According to HSE06, rhombohedral SnB2TiO6 in R-3 has a lattice parameter along the a axis of 4.883 angstrom, a lattice constant c of 16.24 angstrom, a density ρ of 4.220 g/cc and a mean NN distance of 1.546 angstrom. At the r²SCAN level, Z phase (TaCrN) shows a lattice parameter along the a axis of 2.995 angstrom, a lattice constant c of 7.376 angstrom, a density ρ of 12.40 g/cc, a mean NN distance of 2.102 angstrom, a minimum first-shell distance around N of 2.079 angstrom and a longest N–neighbour distance in the first coordination sphere of 2.315 angstrom. At the r²SCAN level, tetragonal Ta2Sn in I4/mmm shows a lattice parameter along the a axis of 3.546 angstrom, a lattice constant c of 9.073 angstrom, a density ρ of 13.99 g/cc and a mean NN distance of 2.898 angstrom. According to r²SCAN, orthorhombic SiSn in Pmma (under biaxial strain of +1.2% in the (001) plane) has a lattice parameter along the a axis of 4.235 angstrom, a cell parameter along the b axis of 4.310 angstrom, a lattice constant c of 5.990 angstrom, a density ρ of 4.459 g/cc, a mean NN distance of 2.535 angstrom and a minimum first-shell distance around Si of 2.458 angstrom. According to r²SCAN, orthorhombic LaLu3O6 in Pmn2_1 has a lattice parameter along the a axis of 3.300 angstrom, a cell parameter along the b axis of 5.965 angstrom, a lattice constant c of 13.16 angstrom, a density ρ of 9.743 g/cc, a mean NN distance of 2.261 angstrom and a minimum first-shell distance around O of 2.165 angstrom. According to r²SCAN, orthorhombic Ta4Au in Fmmm (under biaxial strain of -1% in the (010) plane) has a lattice parameter along the a axis of 3.398 angstrom, a cell parameter along the b axis of 4.603 angstrom, a lattice constant c of 22.55 angstrom, a density ρ of 17.34 g/cc, a mean NN distance of 2.808 angstrom and a minimum first-shell distance around Ta of 2.804 angstrom. At the PBEsol level, GdYIr3Ga in R3m (at 4 GPa) shows a lattice parameter along the a axis of 5.469 angstrom, a lattice constant c of 11.95 angstrom, a density ρ of 14.37 g/cc, a mean NN distance of 2.674 angstrom, a minimum first-shell distance around Y of 2.945 angstrom and a longest Y–neighbour distance in the first coordination sphere of 3.306 angstrom. According to r²SCAN, tetragonal Ca2IrAgN in P4/mmm has a lattice parameter along the a axis of 5.054 angstrom, a lattice constant c of 3.766 angstrom, a density ρ of 6.806 g/cc, a mean NN distance of 2.394 angstrom and a Ca–neighbour distance averaged over the 2 closest atoms of 2.527 angstrom. According to HSE06, K3OI in Pm-3m has a lattice parameter along the a axis of 5.323 angstrom, a density ρ of 2.864 g/cc, a mean NN distance of 2.882 angstrom and a K–neighbour distance averaged over the 2 closest atoms of 2.662 angstrom. Experimentally, K3OI (Pm-3m) has a = 5.283 Å (diffraction structure determination). According to r²SCAN, orthorhombic BeZn4Se3Te2 in Imm2 has a lattice parameter along the a axis of 4.065 angstrom, a cell parameter along the b axis of 4.075 angstrom, a lattice constant c of 28.75 angstrom, a density ρ of 5.318 g/cc and a mean NN distance of 2.467 angstrom. According to r²SCAN, CoAlSi in P21/m has a lattice parameter along the a axis of 4.537 angstrom, a cell parameter along the b axis of 3.866 angstrom, a lattice constant c of 4.837 angstrom, a density ρ of 4.710 g/cc, a mean NN distance of 2.301 angstrom and a cell angle beta (conventional cell) of 108.7 deg. According to r²SCAN, zinc-blende CdSe in F-43m (ε_[111] = -1.5%, uniaxial) has a lattice parameter along the a axis of 6.127 angstrom, a density ρ of 5.528 g/cc, a mean NN distance of 2.648 angstrom, a minimum first-shell distance around Cd of 2.648 angstrom, a longest Cd–neighbour distance in the first coordination sphere of 2.655 angstrom and an average strain perpendicular to the loading direction of 0.469 %. In the lab, unstrained CdSe (sphalerite, F-43m) shows a = 6.05 Å (298 K). In the lab, unstrained CdSe (zinc blende, F-43m) shows a density of 5.66 g/cm³.